Computed values

In the lab, IrSb3 (Im-3) shows a volume of 24.73 Å³/atom (diffraction). Calculations on skutterudite IrSb3 with HSEsol yield a cell volume per atom of 24.4 A^3/atom.
Calculations on Mn2Al3Si3O14H3 (P2_1/m) with HSE06+D3 (remark: D3 may have made this false; near a switch in D3) yield a single-crystal elastic constant C33 of 298 GPa, a single-crystal elastic constant C44 of 72.2 GPa and a single-crystal elastic constant C66 of 95.4 GPa.